Computed values

Crystal; Space group; System; Functional; Average volume per atom [Å³ per atom]; experimental value
HfO₂; Pbca; +1.6% equibiaxial strain in (001); PBE; 11.9; unstrained HfO2 (Pbca): volume = 11.04 Å³/atom (diffraction)
Ag3Ni2In; P-6m2; -; r2SCAN; 15.8; -
brannerite-type MnV₂O₆; -; -3% equibiaxial strain in (010); PET-OMat-S (machine-learned potential); 11.3; unstrained MnV2O6 (C2/m): volume = 11.39 Å³/atom (diffraction)
Ni₂AsBr; P-4m2; -; PET-OMat-S (machine-learned potential); 18.7; -
ZrTi₂TaVN₅; Imm2; -; SevenNet-0 (machine-learned potential); 10.3; -
Li₂GeWO₆; R-3; +1.2% equibiaxial strain in (10-10); PBE; 10.0; -
Y₂Bi₂Se₃Te₃; Cm; -; PBE+D3(BJ); 30.4; -
layered hexagonal ScN; -; -; rSCAN; 13.4; ScN (Fm-3m): volume = 10.94 Å³/atom (diffraction)